Simulation summary

compound & space group & system & theory & remark & result & experiment \\
\hline
Al$_{2}$CdSe$_{2}$Te$_{2}$ & #40 & C2 configuration, 50% heteroatomic pairs & MS2 & doubtful: it includes the strain energy of another functional's geometry & energy relative to the C2 ordering with 67% unlike pairs 49.70 meV atom⁻¹ & - \\
lithium zinc gallium antimonide Li$_{2}$Zn$_{2}$GaSb & #6 & under biaxial strain of -3.6% in the (001) plane, other dimensions fixed & DFT-PBE & - & density of states within about 0.4 eV of the Fermi energy 0.154 states/eV per atom; energy difference ΔE with respect to the unstrained lattice 21.16 meV atom⁻¹; mean in-plane stress (negative in compression) -5.533 GPa & - \\
B2 AlRu & #221 & under uniaxial strain of -1.6% in the [001] direction & DFT-PBE & without LO-TO splitting & highest Γ-point phonon frequency 313 cm^-1 & - \\
In$_{2}$GeSiO$_{7}$ & #8 & - & PBE0@PBE & - & computed energy band gap 5.01 eV & - \\
Ba2ZrTiO6 & P4/mmm & - & PW91 & - & computed energy band gap 2.16 eV & Ba2ZrTiO6 (alloy, Pm-3m): band gap = 3.3 eV (diffuse reflectance) \\
MgY & P-6m2 & - & MEAM (force field) & - & bulk elastic modulus 39 GPa & MgY (Pm-3m): bulk modulus = 42 GPa (Voigt average from measured stiffnesses) \\
InSn & Cmme & - & DFT-PBE & - & atomic volume 28.0 Å³ per atom & - \\
zirconium tin sulfide ZrSn$_{2}$S$_{6}$ & #12 & - & rev-vdW-DF2 & - & conduction-band effective mass 0.72 mₑ & - \\